Simulation summary

Ti2VFe4Al (#166) was studied in r2SCAN meta-GGA, where its mass per unit volume equals 6.86 g/cm³, its formation energy with respect to competing phases equals 13 meV per atom and its cohesive energy (E_coh) equals 4.78 eV atom⁻¹. Li4AgF5 (R-3m) was studied in HSE06 hybrid DFT, where its theoretical band-gap energy equals 3.7 eV. Within r²SCAN+U, MnVF6 (#74) is found to have a maximum atomic magnetic moment μ_max of 3.82 Bohr magnetons, a saturation magnetic polarisation J_s of 0.49 T, a Fermi-level spin polarization magnitude of 100 % and a magnetic energy difference ΔE = E_other − E_FM (lowest-energy other order) of 7.1 meV per magnetic atom. Within DFT (PBE), BaSbO2(OH)3 (#2) is found to have a ΔH_f of -1.6 eV atom⁻¹. Within r²SCAN+U, SnVF6 (R-3) is found to have a ΔH_f of -2.8 eV atom⁻¹. Within DFT (PBE), double perovskite Ba2YTaO6 (#225) is found to have an atomic volume of 15 A^3/atom. ordered Ga0.5Al0.5Sb (#115) was studied in r2SCAN meta-GGA, where its G equals 33 GPa and its E-modulus equals 83 GPa. Rb2YBrF4 (P4/mmm) was studied in r²SCAN+rVV10, where its theoretical band-gap energy equals 4.9 eV. Within r2SCAN meta-GGA, LiNi3B2 (#180) is found to have a mass per unit volume of 5.97 g/cm³, a cohesive energy (E_coh) of 5.00 eV atom⁻¹ and a N(E_F) of 0.23 per eV per atom. K3NaFeCl6 (#11) was studied in r²SCAN+U+rVV10, where its atomic volume equals 41 A^3/atom. As measured, K3NaFeCl6 (R-3c) has a volume of 25.66 Å³/atom (84 K, diffraction). Within r2SCAN meta-GGA, YThCo4B4 (#123) is found to have a theoretical band-gap energy of 0.0 eV. Within DFT (PBE), willemite-II Si3N4 is found to have a K_0 of 251 GPa. When Si3N4 (β, P63/m) is measured, the bulk modulus is 220 GPa (ceramic, isotropic polycrystal). Mg2AlB2 (#187) was studied in r2SCAN meta-GGA, where its G equals 58 GPa and its E-modulus equals 144 GPa. BaAu2Ge2 (#139) was studied in r2SCAN meta-GGA, where its magnetization M equals 0.0 Bohr magnetons per atom. BiMnOsO6 (#149) was studied in r2SCAN meta-GGA, where its magnetization μ_0M (r2SCAN) equals 0.00 T. VNi6Si (#123) was studied in r2SCAN meta-GGA, where its K_0 equals 238 GPa. Within PBEsol against the same structure, Zr2N2Te (#139) (compare: structure) is found to have a PBEsol energy above the lower-energy polymorph reported for this attempt of 84 meV per atom. Within r²SCAN+rVV10, o'-P2O5 (Pnma) is found to have a K_0 of 49 GPa. When P2O5 (amorphous) is measured, the bulk modulus is 24.8 GPa (293 K). Within r2SCAN meta-GGA, Ti2TcGa (#225) is found to have a G of 65 GPa and an E-modulus of 172 GPa. La2Ti4O11 (#12) was studied in r2SCAN meta-GGA, where its atomic volume equals 12 A^3/atom. NaS3 (#15) was studied in DFT (PBE), where its theoretical minimum direct band gap equals 1.51 eV. Within DFT (PBE), NiPtAl2 (#225) is found to have a magnetization M of 0.0 Bohr magnetons per atom. Within r2SCAN meta-GGA, CuMn4O8 (#8) is found to have a maximum atomic magnetic moment μ_max of 3.77 Bohr magnetons, a saturation magnetic polarisation J_s of 0.00 T and a magnetic energy difference ΔE = E_other − E_FM (lowest-energy other order) of -15 meV per magnetic atom. SrS2 (#140) was studied in r2SCAN meta-GGA, where its magnetization M equals 0.0 Bohr magnetons per atom. Within r²SCAN+rVV10, MnZn2As2 (Pmmn) is found to have a mass per unit volume of 5.62 g/cm³, a formation energy with respect to competing phases of 21 meV per atom and a cohesive energy (E_coh) of 2.85 eV atom⁻¹. La2Hf4O11 (#5) was studied in r2SCAN meta-GGA, where its mass per unit volume equals 8.88 g/cm³ and its cohesive energy (E_coh) equals 7.51 eV atom⁻¹. BiCdO2Cl (#11) was studied in HSE06+D3, where its theoretical band-gap energy equals 4.2 eV. Within HSEsol, BaPb2Cl6 (Pnma) is found to have an atomic volume of 27 A^3/atom. PON (#29) was studied in r²SCAN+D4, where its magnetization M equals 0.0 Bohr magnetons per atom. Within r2SCAN meta-GGA, TlS (#166) is found to have a ΔH_f of -0.3 eV atom⁻¹. Experiment gives TlS (I4/mcm) a formation enthalpy of -52.72 kJ/mol, or -0.2732 eV/atom (298 K). Within the filling of voids (r²SCAN+U), in part estimated by learned potentials, FeAsO4 (#63) (element: Li) is found to have a ΔE vs. competing phases (Li-filled host) of 32 meV per atom. Within r²SCANh, CuB6S3 (#210) is found to have a theoretical band-gap energy of 1.8 eV.